DFT results

Pd5Pt2 [C2/m] | r2SCAN+rVV10 | V/N 15 Å^3/atom
VSe5 [Cmcm] | r2SCAN+rVV10 | V/N 24 Å^3/atom
NdNiGa2 [Cmmm] | r2SCAN+rVV10 | V/N 19 Å^3/atom [lab value: volume 19.02 Å³/atom (diffraction)]
M′-type NdTaO4 | r²SCAN | V/N 13 Å^3/atom [lab value: NdTaO4 (C2/c): volume 13.06 Å³/atom (diffraction)]
RbSmS2 [R-3m] | r2SCAN+rVV10 | V/N 28 Å^3/atom [lab value: volume 28.34 Å³/atom (293 K, diffraction)]
Bi6TaO12 [R-3] | r²SCAN | V/N 15 Å^3/atom
Pr2SeS2 [Pnma] | HSE | V/N 25 Å^3/atom
YMnB [P4/nmm] | r²SCAN | V/N 17 Å^3/atom
Ca3CdO4 [Pmmn] | r²SCAN | V/N 16 Å^3/atom
AlB2 [P6/mmm] | r²SCAN | V/N 8 Å^3/atom
InTe5 [Cm] | r2SCAN+rVV10 | V/N 31 Å^3/atom
TaVO5 [Pnma] | r²SCAN | V/N 16 Å^3/atom [lab value: volume 16.19 Å³/atom (diffraction)]
SrReN3 [C2/c] | r2SCAN+rVV10 | V/N 17 Å^3/atom
rhombohedral CdSnO3 | r2SCAN+U | V/N 13 Å^3/atom
BaAl2Sb2O7 [R32] | r2SCAN+rVV10 | V/N 17 Å^3/atom
In2AlN3 [Cm] | r²SCAN | V/N 14 Å^3/atom
BaCa2Y6O12 [P-6] | PBE0 | V/N 14 Å^3/atom
chalcopyrite AgAlS2 | HSE06+D3 | V/N 21 Å^3/atom [lab value: volume 20.80 Å³/atom (diffraction)]
β-Al2TiO5 | r²SCAN | V/N 10 Å^3/atom
ordered Hg0.25Cd0.75Te [I-42m] | HSE | V/N 35 Å^3/atom
Sc4PdZn3 [P4/mmm] | r²SCAN | V/N 18 Å^3/atom
RhV2Se4 [C2/m] | r²SCAN | V/N 19 Å^3/atom
Cu2CoB2O6 [P21/c] | r2SCAN+U | V/N 10 Å^3/atom [lab value: volume 9.90 Å³/atom (diffraction)]
Ca2PdGa7 [P-4m2] | r²SCAN | V/N 19 Å^3/atom